According to SevenNet-l3i5 (machine-learned potential), HfVO4 [P21/c] has a volume of 11.5 Å³ per atom.
At the GGA-PBE level, Si6GeSn5 [P3m1] (-3% biaxial strain in the (0001) plane) shows a volume of 25.5 Å³ per atom.
At the PBE+D3 level, ordered Ga0.5Al0.5P [P3m1] (uniaxial strain ε = +1.5% along [11-20]) shows a volume of 20.9 Å³ per atom.
As measured, unstrained RuSr2O4 (I4/mmm) has a volume of 13.63 Å³/atom (295 K, diffraction). According to GGA-PBEsol, K2NiF4-type RuSr2O4 (biaxial ε∥ = -1.5%, (001) plane) has a volume of 13.0 Å³ per atom.
At the PET-MAD-S 1.6 (machine-learned potential) level, Sr3Nb2S7 [C2/m] shows a volume of 23.7 Å³ per atom.
According to GGA-PBE, VSnH3 [Cmcm] has a volume of 10.1 Å³ per atom.
According to rev-vdW-DF2, AuNaSe [P4/nmm] has a volume of 23.3 Å³ per atom.
According to rigid-ion Morse (force field), Ruddlesden–Popper Sn2Ba3O7 has a volume of 15.4 Å³ per atom.
Experimentally, AlAg (R-3m) has a volume of 17.18 Å³/atom (diffraction). According to r²SCAN, AlAg [P-6m2] has a volume of 16.5 Å³ per atom.
According to PBE+D3(BJ), CuSbPCl [P3m1] (biaxial ε∥ = -1.5%, (0001) plane) has a volume of 20.0 Å³ per atom.
In experiments on Cu2Mg (Fd-3m), the volume is 14.42 Å³/atom (diffraction). According to SevenNet-l3i5 (machine-learned potential), Cu2Mg [P6/mmm] has a volume of 14.4 Å³ per atom.
At the GGA-PBEsol level, NiRu2 [C2/m] (biaxial ε∥ = -1%, (001) plane) shows a volume of 12.3 Å³ per atom.
According to MACE-MPA-0+D3(BJ) (machine-learned potential), ZrSiC2 [R3m] (at 7.5 GPa) has a volume of 12.5 Å³ per atom.
According to PET-OMat-S (machine-learned potential), Ga2Ni9Nb [P4/mmm] has a volume of 11.7 Å³ per atom.
According to SevenNet-0 (machine-learned potential), Al2InScO6 [P-3m1] (uniaxial strain ε = +2% along [11-20]) has a volume of 11.0 Å³ per atom.
At the GGA-PBE level, ordered Hf0.5Ti0.5N [P-6m2] shows a volume of 10.7 Å³ per atom.
At the GGA-PBEsol level, Al3RhRu4NbTi [Amm2] shows a volume of 13.9 Å³ per atom.
According to GGA-PBEsol, Ta2Pt3Se8 [Pbam] (biaxial ε∥ = -2%, (001) plane) has a volume of 21.5 Å³ per atom.
Experiment gives MgSiP2 (I-42d) a volume of 20.65 Å³/atom (diffraction). According to DFT-LDA, MgSiP2 [Pna21] has a volume of 20.6 Å³ per atom.
At the r²SCAN level, TiSi [Cmmm] shows a volume of 14.4 Å³ per atom.
According to DFT-LDA, Ag2BiAsSnS6 [P312] has a volume of 20.6 Å³ per atom.
At the r²SCAN level, MgLi7 [P-6m2] (biaxial ε∥ = +0.8%, (0001) plane) (remark: doubtful: the k-mesh, or the interpolation on it, may be too coarse) shows a volume of 21.0 Å³ per atom.
Experimentally, TiBaO3 (R3m) has a volume of 12.83 Å³/atom (diffraction). According to GGA-PBE, rhombohedral TiBaO3 [R3m] has a volume of 13.5 Å³ per atom.
At the DFT-LDA level, TaWS4 [P-6m2] shows a volume of 17.7 Å³ per atom.